Computed values

Task: estimate the OFR2 result for AgLaZnIn2 (space group I-4m2).
Answer: ΔEf -0.4 eV atom⁻¹

Q: What does rSCAN give for TaNb2AsP2 (space group Imm2, no. 44) (remark: doubtful: it includes the strain energy of another functional's geometry)?
A: The ΔEf is -1.0 eV atom⁻¹.

Task: estimate the rev-vdW-DF2 result for ScZr2Al (space group I4/mmm, no. 139).
Answer: ΔEf -0.3 eV atom⁻¹

Q: What does revTPSS give for MgHN (space group Ama2)?
A: The ΔEf is -0.6 eV atom⁻¹.

Task: estimate the OFR2 result for YAgAl (space group P-62m).
Answer: ΔEf -0.5 eV atom⁻¹

Task: estimate the WC result for Zr4AuCu (space group I422, no. 97) (remark: doubtful: it includes the strain energy of another functional's geometry).
Answer: ΔEf -0.3 eV atom⁻¹

Task: estimate the PBEsol result for CaWS4 (space group I41/a).
Answer: ΔEf -0.9 eV atom⁻¹

Task: estimate the PET-OMat-S+D3(BJ) (machine-learned potential) result for AgPbP (space group R3m).
Answer: ΔEf 0.4 eV atom⁻¹

Q: What does PBEsol give for Mg2SiS4 (space group Fd-3m, no. 227)?
A: The ΔEf is -1.1 eV atom⁻¹.

Task: estimate the optB88-vdW result for Cu8Ge (space group I4/mmm, no. 139) (remark: doubtful: it includes the strain energy of another functional's geometry).
Answer: ΔEf 0.0 eV atom⁻¹

Task: estimate the HSE06 result for Sr2TiGaN (space group P4/mmm, no. 123) (remark: doubtful: it includes the strain energy of another functional's geometry).
Answer: ΔEf -0.6 eV atom⁻¹

Task: estimate the r2SCAN result for FeCo3Ni2 (space group P2/m).
Answer: ΔEf 0.0 eV atom⁻¹

Task: estimate the optB88-vdW result for Ba4B2O6BrCl (space group P3m1, no. 156) (remark: doubtful: it includes the strain energy of another functional's geometry).
Answer: ΔEf -3.1 eV atom⁻¹

Q: What does PET-OMAD-S (machine-learned potential) give for TiAu2Al (space group Fm-3m)?
A: The ΔEf is -0.5 eV atom⁻¹.

Task: estimate the r2SCAN result for TaVGe (space group P-62m, no. 189).
Answer: ΔEf -0.4 eV atom⁻¹

Task: estimate the PBEsol result for NaPSSe2 (space group Immm, no. 71).
Answer: ΔEf -0.4 eV atom⁻¹

Task: estimate the r2SCAN result for ScIn3O6 (space group P-6m2, no. 187).
Answer: ΔEf -2.3 eV atom⁻¹

Task: estimate the LDA result for BaSr5Si2O10 (space group Fmm2, no. 42) (remark: doubtful: it includes the strain energy of another functional's geometry).
Answer: ΔEf -3.4 eV atom⁻¹

Q: What does r2SCAN give for Ga5AlN5As (space group P3m1, no. 156)?
A: The ΔEf is -0.5 eV atom⁻¹.

Q: What does HSE06 give for orthorhombic PtGe?
A: The ΔEf is -0.6 eV atom⁻¹.
Experiment gives PtGe (Pnma) a formation enthalpy of -90.79 kJ/mol (direct synthesis calorimetry).

Q: What does PBEsol give for AgCuIn2SeSTe2 (space group P1)?
A: The ΔEf is -0.3 eV atom⁻¹.

Q: What does PBEsol give for Sc5Y3N8 (space group R-3m, no. 166)?
A: The ΔEf is -1.9 eV atom⁻¹.

Q: What does r2SCAN+D3(BJ) give for PdTaNbS4Se2 (space group Cm, no. 8)?
A: The ΔEf is -1.0 eV atom⁻¹.

Task: estimate the MACE-MPA-0 (machine-learned potential) result for MgCdZn3Se5 (space group Imm2).
Answer: ΔEf -0.8 eV atom⁻¹

Task: estimate the vdW-DF-cx result for Ge3S2Se2Te2 (space group P3m1, no. 156) (remark: doubtful: it includes the strain energy of another functional's geometry).
Answer: ΔEf -0.2 eV atom⁻¹

Q: What does MS1 give for IrCu2 (space group C2/m, no. 12)?
A: The ΔEf is 0.2 eV atom⁻¹.

Q: What does WC give for Li2AuAs (space group Cmcm, no. 63) (remark: doubtful: it includes the strain energy of another functional's geometry)?
A: The ΔEf is -0.5 eV atom⁻¹.

Q: What does LDA give for CaLaAu2As2 (space group P-3m1)?
A: The ΔEf is -1.0 eV atom⁻¹.

Q: What does r2SCAN give for Ga2AlN2As (space group Imm2, no. 44)?
A: The ΔEf is -0.6 eV atom⁻¹.

Task: estimate the PBEsol result for BaScSb (space group P4/nmm).
Answer: ΔEf -0.8 eV atom⁻¹

Task: estimate the PET-MAD-S 1.6 (machine-learned potential) result for YAgZnAl2 (space group I4mm, no. 107).
Answer: ΔEf -0.4 eV atom⁻¹

Task: estimate the r2SCAN result for ZnIn2SeS3 (space group Cm, no. 8).
Answer: ΔEf -0.8 eV atom⁻¹